wurtzite aluminum nitride [P6$_{3}$mc, hexagonal]; PBE+D3(BJ); harmonic mean of the directional hole effective masses: 0.668 mₑ
β-cristobalite silica [I-42d, tetragonal], +2% (001) biaxial strain, out-of-plane dimension fixed; GGA-PBEsol; harmonic mean of the directional hole effective masses: 2.499 mₑ; E$_{strain}$: 1.070 meV per atom; mean biaxial stress (tension positive): 0.858 GPa
rhombohedral NaN$_{3}$ (sodium azide) [R-3m, rhombohedral], +1% strain applied along the [0001] axis; mBJ; harmonic mean of the directional hole effective masses: 2.984 mₑ
rutile tin dioxide, +1.5% isotropic strain within the (001) plane; AM05; harmonic mean of the directional hole effective masses: 1.440 mₑ; E$_{strain}$: 4.572 meV per atom; mean biaxial stress (tension positive): 4.032 GPa
wurtzite zinc oxide, at 2.5 gigapascals; GGA-PBEsol; harmonic mean of the directional hole effective masses: 0.402 mₑ [experiment: ZnO (P63mc) at ambient pressure: hole mass = 0.59 m_e (overall value)]
rock-salt sodium fluoride, -3% strain applied along the [110] axis; GGA-PBEsol; harmonic mean of the directional hole effective masses: 2.267 mₑ; E$_{strain}$: 2.741 meV per atom; uniaxial tensile stress (negative in compression): -2.341 GPa
cubic KI (potassium iodide) [Fm-3m, cubic]; r2SCAN+D4; harmonic mean of the directional hole effective masses: 1.080 mₑ
B3 beryllium sulfide, at 6 gigapascals; PBE+D4; harmonic mean of the directional hole effective masses: 0.447 mₑ
rock-salt calcium selenide; MS2; harmonic mean of the directional hole effective masses: 0.444 mₑ
CuAu-I GaAlAs$_{2}$, +0.8% strain applied along the [001] axis; GGA-PBE; harmonic mean of the directional hole effective masses: 0.152 mₑ
NaI [Fm-3m], at 1.5 GPa; GGA-PBE; harmonic mean of the directional hole effective masses: 0.742 mₑ
wurtzite boron nitride, at 10 gigapascals; WC; harmonic mean of the directional hole effective masses: 0.696 mₑ
sphalerite-type cadmium telluride, +3.6% isotropic strain within the (001) plane; PW91; harmonic mean of the directional hole effective masses: 0.121 mₑ [experiment: unstrained CdTe (F-43m): hole mass = 0.72 mₑ (of the heavy hole)]
MgZn2Te3 [P3m1]; GGA-PBEsol; harmonic mean of the directional hole effective masses: 0.227 mₑ; Hill shear modulus: 18.25 GPa; E$_{VRH}$: 48.21 GPa; elastic tensor component C$_{11}$: 73.50 GPa; elastic tensor component C$_{12}$: 31.49 GPa
cubic strontium fluoride [Fm-3m, cubic], +0.75% isotropic strain within the (110) plane; GGA-PBEsol (remark: doubtful); harmonic mean of the directional hole effective masses: 2.125 mₑ
antifluorite Rb2Se [Fm-3m], +2.4% biaxial strain in the (001) plane, other dimensions held; GGA-PBE (remark: doubtful); harmonic mean of the directional hole effective masses: 2.696 mₑ
magnesium aluminate spinel [Fd-3m, cubic], -4.5% (001) biaxial strain, out-of-plane dimension fixed; LDA; harmonic mean of the directional hole effective masses: 1.835 mₑ
ZrSiC2 [R3m], +0.75% uniaxial strain along [0001]; GGA-PBEsol; harmonic mean of the directional hole effective masses: 0.759 mₑ; elastic tensor component C$_{11}$: 285.0 GPa; elastic tensor component C$_{12}$: 91.51 GPa; elastic tensor component C$_{13}$: 90.76 GPa; elastic tensor component C$_{33}$: 357.4 GPa
wurtzite zinc sulfide [P6$_{3}$mc, hexagonal], at 7.5 gigapascals; GGA-PBE; harmonic mean of the directional hole effective masses: 0.453 mₑ [experiment: ZnS (P63mc) at ambient pressure: hole mass = 1.4 m_e (along c, top)]
tetragonal BeZnS$_{2}$ [P-4m2, tetragonal]; PW91; harmonic mean of the directional hole effective masses: 0.446 mₑ
BaMg2Sb2 [P-3m1]; LAK; harmonic mean of the directional hole effective masses: 0.277 mₑ
CuAu-ordered GaAlN$_{2}$, +2.4% (001) biaxial strain, out-of-plane dimension fixed; LDA; harmonic mean of the directional hole effective masses: 0.517 mₑ; E$_{strain}$: 16.18 meV per atom; mean biaxial stress (tension positive): 9.991 GPa
tetragonal GeSiC$_{2}$ [P-4m2, tetragonal], +1% strain along [001], no Poisson relaxation; mBJ+SOC; harmonic mean of the directional hole effective masses: 0.438 mₑ
zinc-blende CdSe [F-43m], +1% biaxial strain in the (001) plane; GGA-PBEsol; harmonic mean of the directional hole effective masses: 0.121 mₑ; Hill shear modulus: 15.51 GPa; E$_{VRH}$: 42.15 GPa; E$_{strain}$: 0.657 meV per atom; mean biaxial stress (tension positive): 0.417 GPa [experiment: CdSe (F-43m): Young's modulus = 53 GPa (film, on GaSb (211)B substrate, nanoindentation); unstrained CdSe (P63mc): hole mass = 0.6 m_e, shear modulus = 15.3 GPa]
α-boron suboxide; revPBE (remark: doubtful); harmonic mean of the directional hole effective masses: 0.544 mₑ
luzonite Ga3AlAs4 [P-43m]; GLLB-SC; harmonic mean of the directional hole effective masses: 0.157 mₑ
rock-salt barium sulfide [Fm-3m, cubic], +1% (001) biaxial strain, out-of-plane dimension fixed; r2SCAN+D3(BJ); harmonic mean of the directional hole effective masses: 0.600 mₑ; E$_{strain}$: 1.961 meV per atom; mean biaxial stress (tension positive): 1.141 GPa
cubic potassium bismuthide; PBEsol+D3(BJ) (remark: doubtful: the gap is so narrow that the bands may be inverted); harmonic mean of the directional hole effective masses: 0.140 mₑ
fluorite-type barium chloride; optB88-vdW; harmonic mean of the directional hole effective masses: 1.186 mₑ
rhombohedral CaCdC$_{2}$O$_{6}$ [R-3, rhombohedral]; MS2; harmonic mean of the directional hole effective masses: 2.049 mₑ
Sr2ZnN2 [I4/mmm], +2.25% biaxial strain in the (001) plane, other dimensions held; TASK (remark: doubtful); harmonic mean of the directional hole effective masses: 1.033 mₑ
trigonal ScYGaN$_{3}$ [P3m1, trigonal], lattice parameters set to ScInGaN$_{3}$ values; LDA; harmonic mean of the directional hole effective masses: 0.602 mₑ